{"compound": "monoclinic Bi2MoO5Cl2", "space_group": "C2/m", "method": "r2SCAN+D4", "energy of formation [eV per atom]": -1.66}
{"compound": "delafossite CuRhO2", "method": "r2SCAN+U", "energy of formation [eV per atom]": -0.88}
{"compound": "monoclinic MgP2O6 (magnesium metaphosphate)", "space_group": "C2/c", "method": "r2SCAN meta-GGA", "energy of formation [eV per atom]": -2.59}
{"compound": "orthorhombic ScAl", "space_group": "Pbam", "method": "r2SCAN meta-GGA", "energy of formation [eV per atom]": -0.47}
{"compound": "triclinic BiTa7V7ReO40", "space_group": "P1", "method": "r2SCANh", "energy of formation [eV per atom]": -2.65}
{"compound": "triclinic PbAu8In7Se16", "space_group": "P1", "method": "HSEsol", "energy of formation [eV per atom]": -0.39}
{"compound": "triclinic Ti8Ge15RuO48", "space_group": "P1", "method": "HSE06 hybrid DFT", "energy of formation [eV per atom]": -2.12}
{"compound": "monoclinic ZrPo3", "space_group": "P2_1/m", "method": "r2SCAN+D4", "energy of formation [eV per atom]": -0.57}
{"compound": "zircon-type yttrium orthovanadate", "method": "r2SCAN+U", "energy of formation [eV per atom]": -3.22}
{"compound": "triclinic Cu16InB15Se16S16", "space_group": "P1", "method": "r2SCANh", "energy of formation [eV per atom]": -0.35}
{"compound": "rhombohedral Pt2Hf5N4", "space_group": "R-3m", "method": "r2SCAN meta-GGA", "energy of formation [eV per atom]": -1.56}
{"compound": "tetragonal Zn5S3F4", "space_group": "P-4m2", "method": "r2SCAN+rVV10", "energy of formation [eV per atom]": -1.75}
{"compound": "monoclinic B2S3 (boron sulfide)", "space_group": "C2/m", "experiment": "B2S3 (phase not stated): formation enthalpy -240.6 kJ/mol (298 K)", "method": "optB86b-vdW", "energy of formation [eV per atom]": -0.35}
{"compound": "monoclinic Fe5Pd3", "space_group": "C2/m", "method": "r2SCAN meta-GGA", "energy of formation [eV per atom]": -0.06}
{"compound": "Nd5NSe4", "space_group": "R-3m", "method": "r2SCAN meta-GGA", "energy of formation [eV per atom]": -1.97}
{"compound": "monoclinic Na2SeS4", "space_group": "P2_1/c", "method": "r2SCAN+rVV10", "energy of formation [eV per atom]": -0.57}
{"compound": "rhombohedral Ru2HfGa", "space_group": "R-3m", "method": "r2SCAN meta-GGA", "energy of formation [eV per atom]": -0.64}
{"compound": "tetragonal LiBaPd", "space_group": "P4/nmm", "method": "r2SCAN meta-GGA", "energy of formation [eV per atom]": -0.40}
{"compound": "CdZnF4", "space_group": "C2/c", "method": "r2SCAN meta-GGA", "energy of formation [eV per atom]": -2.53}
{"compound": "V5Mn4Fe", "space_group": "R-3m", "method": "r2SCAN meta-GGA", "energy of formation [eV per atom]": -0.20}
{"compound": "orthorhombic PdV2O6", "space_group": "Pbam", "system": "ISPIN = 1", "method": "r2SCAN+U+rVV10", "energy of formation [eV per atom]": -1.79}
{"compound": "Hf3N4", "space_group": "Cmcm", "method": "r2SCAN meta-GGA", "energy of formation [eV per atom]": -1.85}
{"compound": "LaSb2", "space_group": "P4/nmm", "system": "no spin", "experiment": "LaSb2 (Cmce): formation enthalpy -276 kJ/mol (300 K, direct-reaction isoperibol calorimetry)", "method": "r2SCAN meta-GGA", "energy of formation [eV per atom]": -0.89}
{"compound": "orthorhombic OsInGaAl", "space_group": "Pmn2_1", "method": "r2SCAN+rVV10", "energy of formation [eV per atom]": -0.25}